Computed values

Compound & Space group & Case & Functional & Remark & Result & experimental value \\
\hline
Mg$_{5}$Al$_{6}$O$_{14}$ & C2/m, no. 12 & temperature: 300 & r²SCAN & - & highest principal lattice thermal conductivity (LTC) at 300 K from an r2SCAN phonon BTE calculation 26.47 W m⁻¹ K⁻¹; r2SCAN-BTE orientationally averaged lattice thermal conductivity at 300 K in the isotopically pure limit 17.86 W m⁻¹ K⁻¹; proportion of heat-carrying phonon scattering due to four-phonon interactions in an r2SCAN BTE calculation at 300 K 5.1 %; MFP below which phonons contribute 50% of κ$_{lat}$ at 300 K (r²SCAN, BTE) 40.4 nm; lattice contribution to the thermal conductivity along a at 300 K (Boltzmann transport, r2SCAN functional) 14.26 W m⁻¹ K⁻¹; BTE-calculated b-direction phonon thermal conductivity κ$_{ph}$ at 300 K in r2SCAN 26.47 W m⁻¹ K⁻¹ & - \\
6H-SiC & - & - & AMSET without the carriers' screening of phonons (r2SCAN's bands fitted to HSE06's, with spin-orbit coupling) & - & p-type carrier mobility at 900 K computed with AMSET 17 cm² V⁻¹ s⁻¹; AMSET power factor S²σ at optimal hole doping at 900 K 24.0 μW/(cm K²); Seebeck coefficient calculated with AMSET at 900 K and a hole concentration of 10¹⁹ cm⁻³ 504 uV/K; maximum p-type thermoelectric figure of merit at 900 K (assumed κ$_{L}$) 1.20; AMSET hole mobility along the second-best axis at 900 K 17 cm² V⁻¹ s⁻¹; inverse hole lifetime due to polar phonons in the impurity-free crystal at 900 K 70.5 per ps & - \\
(NO)(PF$_{5}$)(PF$_{6}$) & P1, no. 1 & - & r2SCAN+rVV10 & - & mass per unit volume 2.61 g/cm³; formation energy with respect to competing phases 14 meV atom⁻¹; cohesive energy (E$_{coh}$) 4.02 eV per atom & - \\
IrSbSe & Pmn2$_{1}$, no. 31 & wavelength: 980, thickness: 1000, diameter: 20, bias: 1, gap: HSE06, bands: hse06 & AMSET (on HSE06's bands) & - & μ$_{e}$ in the photodiode 210.3 cm² V⁻¹ s⁻¹; hole drift mobility in the photodiode 271.4 cm² V⁻¹ s⁻¹ & - \\
Mg$_{2}$BeC & R3m, no. 160 & - & r²SCAN & - & atomic volume 12.8 Å³/atom & - \\
BeF₄RuSn₃ & P-43m & - & r2SCAN+rVV10 & - & magnetic moment per atom 0.00 μ_B/atom & - \\
WMoSe$_{2}$S$_{2}$ & P-6m2, no. 187 & - & rev-vdW-DF2 & - & magnetic moment per atom 0.00 μ_B/atom & - \\
Ca$_{2}$ZnSb$_{2}$ & Cmc2$_{1}$, no. 36 & temperature: 300 & Boltzmann equation in PET-MAD, on a structure that the potential relaxed and DFT didn't & - & direction-averaged lattice thermal conductivity at 300 K from the phonon BTE with a machine-learning interatomic potential 1.02 W m⁻¹ K⁻¹; MLIP-BTE lattice thermal conductivity κ$_{L}$ in the best-conducting direction at 300 K 1.35 W m⁻¹ K⁻¹; Boltzmann-transport lattice thermal conductivity κ$_{l}$ along the poorest-conducting direction at 300 K from a machine-learned force field 0.71 W m⁻¹ K⁻¹; max/min LTC anisotropy at 300 K (MLIP-BTE) 1.91; orientation-averaged phonon thermal conductivity at 300 K excluding phonon-isotope scattering (BTE with MLIP force constants) 1.03 W m⁻¹ K⁻¹; average phonon broadening relative to mode frequency at 300 K from the BTE with a machine-learning force field 4.39 % & - \\
MnAlSi & I4mm, no. 107 & - & DD-RSH-CAM & - & calculated E$_{g}$^dir − E$_{g}$ (DD-RSH-CAM) 0.16 eV & - \\
MnPt$_{3}$O$_{6}$ & Cmmm, no. 65 & temperature: 300 & HSE06 & - & fraction of the scattering of heat-carrying phonons arising from four-phonon (4ph) processes in an HSE06 Boltzmann transport calculation at 300 K 7.8 %; Λ$_{50}$ at 300 K (phonon BTE, HSE06) 188.9 nm & - \\
Pd2SnS6 & P-3m1 & - & G₀W₀@r2SCAN, with spin-orbit coupling where it matters, averaged at 300 K, over all directions & - & mean G₀W₀ electron effective mass 0.68 m_0 & - \\
arsenolite (As4O6) & Fd-3m & - & HSE06+D3 & - & atomic volume 16.2 Å³/atom & volume = 16.98 Å³/atom (diffraction) \\
calcium-ferrite-type CaGa$_{2}$O$_{4}$ & Pnma, no. 62 & wavelength: 193, thickness: 2000, diameter: 80, bias: 5, gap: HSE06, bands: semilocal & AMSET (on r2SCAN's bands) & - & μ$_{e}$ in the photodiode 216.3 cm² V⁻¹ s⁻¹; hole drift mobility in the photodiode 7.3 cm² V⁻¹ s⁻¹ & - \\
MgCd$_{2}$P$_{2}$ & P-3m1, no. 164 & - & r2SCAN+rVV10 & - & mass per unit volume 5.08 g/cm³; formation energy with respect to competing phases 42 meV atom⁻¹; cohesive energy (E$_{coh}$) 2.62 eV per atom & - \\
Y2NbC2 & P-3m1 & (0001) surface & r2SCAN+rVV10 & - & electron work function 4.18 eV & - \\
LaMg$_{3}$Pd$_{2}$ & P6/mmm, no. 191 & - & r²SCAN & - & calculated E$_{gap}$ 0.00 eV & - \\
CuMoO2 & R-3m & - & r²SCAN & - & atomic volume 10.7 Å³/atom & - \\
Hf$_{5}$Ge$_{3}$C (11-22) & P6$_{3}$/mcm, no. 193 & - & r²SCAN & - & specific surface energy 1.94 J m⁻² & - \\
Sr2Nd4Y2Bi4O6Te & I4/mmm & - & r²SCAN & - & mass per unit volume 7.14 g/cm³; formation energy with respect to competing phases 48 meV atom⁻¹; density of states at the Fermi energy 0.14 per eV per atom & - \\
Zn$_{4}$B$_{6}$O$_{13}$ & I-43m, no. 217 & - & DD-r2SCANH with spin-orbit coupling & - & calculated E$_{gap}$ 7.22 eV & band gap = 5.8 eV \\
ZnBiSb & P4$_{1}$2$_{1}$2, no. 92 & - & r²SCAN & - & atomic volume 33.0 Å³/atom & - \\
2H-WSeS & - & - & r2SCAN+rVV10 & - & calculated E$_{gap}$ 1.06 eV & WSeS (P3m1): optical gap = 1.84 eV (film, 1 layer, photoluminescence band centre) \\
NbFeSb & F-43m, no. 216 & - & AMSET without the carriers' screening of phonons (r2SCAN's bands fitted to HSE06's, with spin-orbit coupling) & - & p-type carrier mobility at 900 K computed with AMSET 16 cm² V⁻¹ s⁻¹; AMSET power factor S²σ at optimal hole doping at 900 K 100.0 μW/(cm K²); Seebeck coefficient calculated with AMSET at 900 K and a hole concentration of 10¹⁹ cm⁻³ 596 uV/K; maximum p-type thermoelectric figure of merit at 900 K (assumed κ$_{L}$) 2.90; AMSET hole mobility along the second-best axis at 900 K 16 cm² V⁻¹ s⁻¹; inverse hole lifetime due to polar phonons in the impurity-free crystal at 900 K 99.5 per ps & - \\
BeNiO$_{2}$ & P3m1, no. 156 & temperature: 300, grain: 20 & HSE06 & - & fraction of the scattering of heat-carrying phonons arising from four-phonon (4ph) processes in an HSE06 Boltzmann transport calculation at 300 K 8.8 %; Λ$_{50}$ at 300 K (phonon BTE, HSE06) 19.3 nm & - \\
FeInO$_{3}$ (121) & Pnma, no. 62 & - & r2SCAN+U & - & specific surface energy 1.22 J m⁻² & - \\
CuSbTeSe & P6$_{3}$mc, no. 186 & - & an independent-particle absorption spectrum (r2SCAN, shifted to HSE06's gap) & - & calculated offset of the absorption edge above E$_{g}$ 0.15 eV; birefringence (λ = 589 nm) 0.036; index of refraction n for 589 nm light 5.07 & - \\
FeSb(P$_{2}$O$_{7}$)$_{2}$ & Pna2$_{1}$, no. 33 & - & r2SCAN+U & - & atomic volume 12.4 Å³/atom & - \\
Cs3Bi & Fm-3m & temperature: 300, bands: hse06, carriers: electrons, doping: 19 & r2SCAN's bands fitted to HSE06's (with spin-orbit coupling) & - & E$_{g}$ used (HSE06+SOC) 0.54 eV & - \\
CaV$_{2}$O$_{6}$ & C2/m, no. 12 & temperature: 300 & r2SCAN+U & - & largest eigenvalue of κ$_{lat}$ (r2SCAN+U, phonon BTE, T = 300 K) 6.74 W m⁻¹ K⁻¹; orientation-averaged κ$_{ph}$ at 300 K with all elements monoisotopic (Boltzmann transport, r2SCAN with a Hubbard U correction) 3.97 W m⁻¹ K⁻¹; four-phonon contribution to the total scattering rate of heat-carrying phonons at 300 K (BTE, r2SCAN+U) 22.7 %; Λ$_{50}$ (r2SCAN+U phonon BTE, 300 K) 6.5 nm; lattice thermal conductivity along the a axis at 300 K from the Boltzmann transport equation with r2SCAN+U 2.03 W m⁻¹ K⁻¹; lattice thermal conductivity along the b axis at 300 K (BTE, r2SCAN+U) 6.74 W m⁻¹ K⁻¹ & - \\
Ni13O14 & R-3 & (2-1-13) surface & r²SCAN & - & electron work function 4.83 eV & - \\
Ca$_{2}$AgO$_{3}$ & P-1, no. 2 & - & r²SCAN & without LO-TO splitting & highest optical phonon frequency at Γ 491 cm⁻¹ & - \\
Cu12Be3Si4 & I-43d & - & r²SCAN & - & transport spin polarisation P$_{t}$ (negative for minority spin) 0.00 %; smallest principal value of the plasma frequency tensor 3.77 eV; largest principal plasma frequency 3.77 eV; resistivity–mean free path product 23.4 10⁻¹⁶ Ω m²; resistivity times electron mean free path along the axis where the product is smallest 23.4 10⁻¹⁶ Ω m²; ρλ along the worst axis 23.4 10⁻¹⁶ Ω m² & - \\